Calculated properties

Sr2ZrTaO6 (Fm-3m, cubic) by MACE-MPA-0 (machine-learned potential) (remark: without LO-TO splitting) -> highest phonon wavenumber at q = 0 (without LO–TO splitting) 727 cm-1
Zr2VSb (P4/mmm, tetragonal) by PET-OMat-S (machine-learned potential) (remark: without LO-TO splitting) -> highest phonon wavenumber at q = 0 (without LO–TO splitting) 209 cm-1
AuPdCo6In4 (P3m1, trigonal) by MACE-MPA-0 (machine-learned potential) (remark: without LO-TO splitting) -> highest phonon wavenumber at q = 0 (without LO–TO splitting) 216 cm-1
CrIrGa (P3m1, trigonal) by MACE-MPA-0 (machine-learned potential) (remark: without LO-TO splitting) -> highest phonon wavenumber at q = 0 (without LO–TO splitting) 219 cm-1
Nb3WMo4 (P4/mmm, tetragonal) by PBEsol (remark: without LO-TO splitting) -> highest phonon wavenumber at q = 0 (without LO–TO splitting) 259 cm-1
Cs3NbO8 (I-42m, tetragonal) by PBEsol (remark: without LO-TO splitting) -> highest phonon wavenumber at q = 0 (without LO–TO splitting) 909 cm-1 [lab value: highest zone-centre phonon 835 cm⁻¹ (powder, room-temperature Raman)]
CuHfO3 (R-3, rhombohedral) by MACE-MPA-0 (machine-learned potential) (remark: without LO-TO splitting) -> highest phonon wavenumber at q = 0 (without LO–TO splitting) 590 cm-1
Zr7W6O30 (P3), on the lattice of Ti7W6O30 by PBEsol (remark: without LO-TO splitting) -> highest phonon wavenumber at q = 0 (without LO–TO splitting) 977 cm-1
Sr3Ca3Zn2 (Pmm2) by PET-OMat-S (machine-learned potential) (remark: without LO-TO splitting) -> highest phonon wavenumber at q = 0 (without LO–TO splitting) 154 cm-1
AlGaTa2O8 (Cm, monoclinic) by MACE-MPA-0 (machine-learned potential) (remark: without LO-TO splitting) -> highest phonon wavenumber at q = 0 (without LO–TO splitting) 880 cm-1
Fe2Co3Sn (P-3m1, trigonal) by MACE-MPA-0 (machine-learned potential) (remark: without LO-TO splitting) -> highest phonon wavenumber at q = 0 (without LO–TO splitting) 246 cm-1
Mo3Ru2Cu3 (R32, rhombohedral) by PBEsol (remark: without LO-TO splitting) -> highest phonon wavenumber at q = 0 (without LO–TO splitting) 315 cm-1
Ca2PbO3 (P-3m1) by PBEsol (remark: without LO-TO splitting) -> highest phonon wavenumber at q = 0 (without LO–TO splitting) 471 cm-1
Ba2AlO3Br (P4/nmm, tetragonal) by PBEsol (remark: without LO-TO splitting) -> highest phonon wavenumber at q = 0 (without LO–TO splitting) 688 cm-1
zinc-blende SnC (F-43m) by PBEsol (remark: without LO-TO splitting) -> highest phonon wavenumber at q = 0 (without LO–TO splitting) 552 cm-1
Zr2WAl2 (P4/mbm) by HSE06 (remark: without LO-TO splitting) -> highest phonon wavenumber at q = 0 (without LO–TO splitting) 450 cm-1
Pb3Hg5S8 (P3m1) by PET-OMat-S (machine-learned potential) (remark: without LO-TO splitting) -> highest phonon wavenumber at q = 0 (without LO–TO splitting) 255 cm-1
LaLuGeN2O2 (P3m1, trigonal) by MACE-MPA-0 (machine-learned potential) (remark: without LO-TO splitting) -> highest phonon wavenumber at q = 0 (without LO–TO splitting) 951 cm-1
B2PAs (P3m1), +2.4% biaxial strain in the (0001) plane, other dimensions held by PBEsol (remark: without LO-TO splitting) -> highest phonon wavenumber at q = 0 (without LO–TO splitting) 742 cm-1
Mg4PbSiO8 (P3m1, trigonal) by MACE-MPA-0+D3(BJ) (machine-learned potential) (remark: without LO-TO splitting) -> highest phonon wavenumber at q = 0 (without LO–TO splitting) 867 cm-1
Pt5Cu (Cmmm, orthorhombic) by SevenNet-l3i5 (machine-learned potential) (remark: without LO-TO splitting) -> highest phonon wavenumber at q = 0 (without LO–TO splitting) 160 cm-1
NbRhCu2Ni2 (Imm2) by PBEsol (remark: without LO-TO splitting) -> highest phonon wavenumber at q = 0 (without LO–TO splitting) 419 cm-1
Fe2Pt3Co7 (C2/m, monoclinic) by EAM (force field) (remark: without LO-TO splitting) -> highest phonon wavenumber at q = 0 (without LO–TO splitting) 276 cm-1
Ru2CoPtNi2 (P4mm, tetragonal) by LDA (remark: without LO-TO splitting) -> highest phonon wavenumber at q = 0 (without LO–TO splitting) 280 cm-1